Simulation summary

Within DFT-r2SCAN, AgAl3As2Te2 (P-4m2) is found to have an electronic permittivity by r2SCAN of 8.00.

Within a search for surface states (r2SCAN+rVV10), AgCu3Ga4Se8 (P1) (remark: may differ on a face or cut of like energy) is found to have a calculated reach of empty surface states into the gap of 0.00 eV, a calculated reach of filled surface states into the gap of 0.00 eV and a calculated part of the gap that surface states fill of 0.00 eV.

Within the study of adsorption in the RPA (on RPBE's orbitals and structures), the (001) surface plane of NbNi4 (Imma) is found to have an energy of CO on one atom less that at its best other site, in the RPA of -0.04 eV.

Si12CO24 (P1) (spin-restricted) was studied in DFT-r2SCAN, where its energy of formation equals -2.76 eV per atom.

The (001) surface plane of Cu2ZnSiTe2Se2 (C2) was studied in r2SCAN+rVV10, where its surface energy equals 0.56 J/m².

Within DFT-r2SCAN, CuAl2S4 (Fd-3m) is found to have an energy of formation of -0.96 eV per atom.

Nickel at the zinc position (Ni_Zn) in ZnSn2O5 (Cmcm) was studied in r2SCAN, against HSE06's band edges, where its defect's donor level, below the conduction-band bottom equals 1.50 eV and its defect's deepest level, from the nearer band edge equals 1.24 eV.

Within DFT-r2SCAN, the (0001) surface plane of RbTaO3 (R-3) is found to have a surface energy of 0.23 J/m².

Sc5Pt2Bi (I4/mcm) was studied in DFT-r2SCAN, where its net moment equals 0.00 μB per atom.

Within r2SCAN+rVV10, the (112) surface plane of K2NiF4-type Ca2GeO4 is found to have a surface energy of 1.45 J/m².

Within DFT-r2SCAN, the (110) surface plane of SnGe7 (P-43m) is found to have a surface energy of 1.05 J/m².

Within DFT-r2SCAN, Hf4BN2 (C2/m) is found to have a volume of 14.0 Å³ per atom.

periclase (MgO) was studied in DFT-r2SCAN (remark: no self-trapped carrier was found), where its electron self-trapping energy equals 0.00 eV.

Ga2GeTe (I-42d) was studied in G₀W₀@r2SCAN, where its calculated band gap by G0W0 equals 1.18 eV.

Mg6CdZnO8 (P4/mmm) was studied in DFT-r2SCAN, where its shear modulus equals 105 GPa and its Young's modulus equals 261 GPa.

Within DFT-r2SCAN, Ni7Cu2 (P-3m1) is found to have a bulk modulus of 205 GPa.

La20Ag3AuS32 (I-4) was studied in r2SCANh, where its energy of formation equals -2.28 eV per atom.

Within DFT-r2SCAN, the (10-11) surface plane of LaMgAl4 (P6/mmm) is found to have a work function of 3.57 eV.

Within DFT-r2SCAN, the (21-30) surface of MgAu2Ga (P63/mmc) is found to have a surface energy of 1.04 J/m².

Measurements on ZnInGaO4 (R-3m) find a band gap of 3.27 eV (powder, optical gap). ZnInGaO4 (P2_1/m) was studied in HSE06+D3, where its calculated band gap equals 2.92 eV.

Within DFT-HSE06, In16Nb15ReO48 (R3) is found to have a calculated band gap of 0.00 eV.

Zn8Ta15WN32 (Cm) was studied in DFT-r2SCAN, where its volume equals 11.9 Å³ per atom.

PrSbO4 (P2_1/c) was studied in r2SCAN+rVV10, where its volume equals 13.4 Å³ per atom.

Within the study of a defect (r2SCAN, against HSE06's band edges), zirconium at the germanium position (Zr_Ge) in Cu2ZnGeTeS3 (Cm) is found to have a defect's formation energy in mid-gap, under the growth that favours it of 1.17 eV.